Within r2SCAN, Hf3Nb2B6 in Cmmm is found to have a volume per atom of 12 Å³/atom.
Within a hydrogen-like model (on r2SCAN+rVV10's band mass), Ca on In's site in InGa2As3 in Cc (remark: a hydrogen-like estimate) is found to have an acceptor level position above Ev of 0.02 eV and a depth ΔE of the deepest defect level from the closer of Ec and Ev of 0.02 eV.
Within the study of adsorption in HSE06+D4 (starting from r2SCAN's structures), a (1 1 0)-oriented surface of zincblende MgS is found to have a ΔE_ads of O (HSE06-D4) of 1.53 eV, a ΔE_ads of S (HSE06-D4) of 0.60 eV and a HSE06-D4 adsorption energy of O relative to that of S of 0.93 eV.
Within the study of a defect (r2SCAN, against HSE06's band edges, with one trapped carrier's self-interaction removed), Ga on Sn's site in SnS2 in Fd-3m is found to have a ΔEf of the defect at midgap under optimal growth conditions for its formation of 1.19 eV.
Within r2SCAN, a (0 0 1)-oriented surface of HfIrCu in Cmcm is found to have a γ_surf of 2.2 J/m^2.
Sr24Hf5SnO36 in P-3 was studied in r2SCAN0, where its ΔEf equals -3.1 eV per atom.
A (10-10)-oriented surface of Tm5MgIn3 in P6_3/mcm was studied in r2SCAN, where its γ_surf equals 1.1 J/m^2.
Within r2SCANh, Ba8Pt8CrTe7O48 in P312 (spin-restricted) is found to have a theoretical electronic band gap of 1.6 eV.
Within r2SCAN, K2Sn3O7 in Pnma is found to have a volume per atom of 14 Å³/atom.
The (110) surface of Bi12GeO20 in I23 was studied in r2SCAN, where its molecular adsorption energy of CH4 with the functional used equals -0.12 eV.
Ti15WO32 in P-4m2 was studied in r2SCANh (remark: the magnetic order is undecided), where its magnetic moment per atom equals 0.0 μB per atom.
Within r2SCAN, Y16Hf15AsO56 in R-3m is found to have a ΔEf of -3.7 eV per atom.
In experiments on BaS3 (P21212), the volume is 24.16 Å³/atom (diffraction). Within r2SCAN+rVV10, BaS3 in P2_12_12 is found to have a volume per atom of 27 Å³/atom.
Within r2SCAN+rVV10, Y2Zn3 in Cmcm is found to have a degree of elongation of the equilibrium particle shape of 1.2, a degree of flatness of the equilibrium particle shape of 1.064, a weighted surface energy γ̄ (Wulff shape) of 1.28 J/m^2, a formation energy ΔEf for a 5 nm crystallite of -0.180 eV per atom and a sphericity of the Wulff shape of 0.94.
PbDy2Te4 in Pnma was studied in r2SCAN+rVV10, where its ρ equals 7.32 g/cm³ and its energy relative to the most stable decomposition products equals 36 meV per atom.
Within r2SCAN, OsGe in P213 is found to have a theoretical electronic band gap of 0.4 eV.